First-principles data

| Compound | Symmetry | System | Theory | Remark | Ionization potential [eV] | experimental value |
|---|---|---|---|---|---|---|
| ordered Ge₀.₈Si₀.₂ | C2/m | (100) surface, 11.4-Å-thick slab passivated with hydrogen | LDA | doubtful: the cell's symmetry or starting geometry may have kept it from a lower structure | 4.67 | - |
| B3 AlP | - | (110) surface, 7.8 Å thick | PBE | - | 5.77 | - |
| HfZrO4 | P21/m | (010) surface, 3.6 Å film | PBE | - | 6.21 | - |
| corundum-type In₂O₃ | R-3c | (0001) surface, 4.9 Å thick | PBE0@PBE | - | 7.18 | In2O3 (Ia-3): ionisation energy 8.15 eV |
| CdHgZnTe₃ | Imm2 | (010) surface, 9.2 Å thick | PBE | - | 5.12 | - |
| wurtzite GaAs | P6₃mc | (11-20) surface, 6.0 Å thick | PBEsol | - | 5.34 | GaAs (phase not stated): ionisation energy 5.47 eV (photothreshold) |
| BSb | Fmm2 | 2D sheet, thickness of 3 layers | LDA | doubtful: the cells may differ in a second way, such as a distortion that only some of them made, so their differences needn't come from the stated change | 5.07 | - |
| Al3As2Sb | Imm2 | (010) surface, 12.5 Å film | PW91 | - | 4.90 | - |
| InAlSb2 | R3m | (11-20) surface, 4.5 Å film | PBE | - | 4.98 | - |
| MgV₂O₆ | C2/m | (110) surface, 9.6 Å thick | LDA | - | 7.65 | - |
| wurtzite CdTe | - | (10-10) surface, 15.9 Å thick | r²SCAN | - | 5.50 | CdTe (F-43m): ionisation energy 5.8 eV |
| ZnO | F-43m | (110) surface, 8.2 Å thick | PBE | - | 5.96 | ZnO (P63mc): ionisation energy 7.4 eV |
| ordered W₀.₅Mo₀.₅Se₂ | - | 2D sheet | rev-vdW-DF2 | - | 5.43 | - |
| cubic AlAs | - | (110) surface, 6.0 Å thick | WC | - | 5.28 | AlAs (F-43m): ionisation energy 6 eV |
| γ-P₃N₅ | - | (100) surface, 5.2 Å thick | LAK | - | 5.88 | - |
| Cd5SSe4 | Imm2 | (100) surface, 6.5 Å film | PBE | - | 5.70 | - |
| BiSbSe₂Te | R3m | 2D sheet, thickness of 3 layers | SCAN | - | 5.42 | - |
| ordered GaSe₀.₅S₀.₅ | - | neutral point defect V(S) in a sheet, 36 atoms/cell | HSE06 | doubtful: the k-mesh, or the interpolation on it, may be too coarse | 5.93 | - |
| Tl₃Br₂I | P-6m2 | (11-20) surface, 9.1 Å thick | WC | - | 5.14 | - |
| rhombohedral Sb₂Se₃ | - | 2D sheet, thickness of 2 layers | r²SCAN+D4 | - | 5.34 | Sb2Se3 (orthorhombic, Pbnm setting, Pnma): ionisation energy 5.13 eV ((100) face, XPS valence band edge and secondary electron cut-off) |
| ordered Sn₀.₇₅Si₀.₂₅S₂ | C2/m | 2D sheet, thickness of 2 layers | rVV10 | - | 6.64 | - |
| ordered In₀.₅Al₀.₅N | I-42d | (110) surface, 4.9 Å thick | HSE06 | - | 5.73 | - |
| BN | Fmm2 | 2D sheet, 1 monolayer | rev-vdW-DF2 | - | 5.97 | - |
| La2SO6 | C2/c | (001) surface, 4.0 Å film | PBEsol | - | 5.33 | - |
| ordered Si₀.₅Sn₀.₅ | Imm2 | (010) surface, 11.1-Å-thick slab passivated with hydrogen | HSE06 | - | 4.96 | - |
| NaSbSSe | R3m | (11-20) surface, 6.1 Å thick | HSE06@PBE | - | 5.15 | - |
| rutile GeO₂ | P4₂/mnm | (100) surface, 4.4 Å thick | LDA | - | 8.89 | - |
| hexagonal InGaO3 | P63/mmc | (10-10) surface, 8.6 Å film | LDA | - | 6.42 | - |
| ordered Ge₀.₅Si₀.₅P | Cm | 2D sheet, 1 monolayer | PBE+D3 | doubtful | 5.52 | - |
| PbSnSSe | R3m | (11-20) surface, 6.3 Å thick | PBE | - | 4.20 | - |
| CrBr₂ | C2/m | 2D sheet, thickness of 4 layers | PBE+D3(BJ) | not the ground state | 4.71 | - |
| Sc₂AlIn₃N₆ | C2/m | (010) surface, 9.5 Å thick | PBE | - | 3.78 | - |